DFT results

We ran MACE-MPA-0 (machine-learned potential) on Ti3Co3Ge2Si (space group P-6) and found that its elastic constant C44 is 106.7 GPa, its ν_VRH is 0.324, its longitudinal wave velocity of the polycrystalline aggregate is 6.412 km/s, its polycrystalline transverse sound velocity is 3.270 km/s and its θ_D^el is 457.6 K.

When L10 NiFe is calculated with DFT (PBE), the DOS within ~0.2 eV of E_F is 0.636 states/eV per atom, the average electron speed at the Fermi level is 4.658 10⁵ m/s, the spin polarization around the Fermi energy is -45.52 %, the highest spin magnetic moment among all atomic sites is 2.630 μB, the free-carrier plasma energy averaged over all directions is 6.341 eV and the basal-plane Drude plasma energy ħω_p is 6.413 eV. In the lab, NiFe (alloy, Fm-3m) shows an ordered moment of 2.6 μB (for Fe, neutron diffuse scattering).

When Li4NiHg2Sn (space group R3m, rhombohedral) (uniaxial [0001] strain of +0.8%) is calculated with LAK, the DOS within ~0.2 eV of E_F is 0.318 states/eV per atom.

When rutile hafnium(IV) oxide (uniaxial [110] strain of +1%) is calculated with GLLB-SC, the hole effective mass (harmonic mean over directions) is 2.148 m₀.

When iron(III) oxychloride (space group P2/c, monoclinic) (uniaxial [100] strain of -1.5%) is calculated with rVV10, the unit-cell edge length a is 3.359 Å, the unit-cell edge length b is 7.839 Å, the c is 4.939 Å, the ρ is 3.679 g/cc, the mean distance to the closest neighbouring atom is 2.068 Å and the minimum first-shell coordination distance d_min of Cl is 2.365 Å. Experimentally, unstrained FeOCl (Pmmn) has a density of 3.606 g/cm³ (single crystal, X-ray density).

We ran r2SCAN meta-GGA on ZrSi2 (space group Cmcm) (+1% biaxial strain in the (001) plane, other dimensions held) and found that its DOS within ~0.2 eV of E_F is 0.213 states/eV per atom.

When a sheet of ZnGeSe2 (in the CdGeSe2 lattice) is calculated with DFT (PBEsol), the calculated energy band gap is 0.86 eV.

We ran DFT (PBEsol) on MnFePtNi (space group Pmmm, orthorhombic) (uniaxial [001] strain of +1.5%) and found that its DOS within ~0.4 eV of E_F is 0.910 states/eV per atom, its highest spin magnetic moment among all atomic sites is 3.106 μB, its E_strain is 1.695 meV per atom and its uniaxial tensile stress (negative in compression) is 3.142 GPa.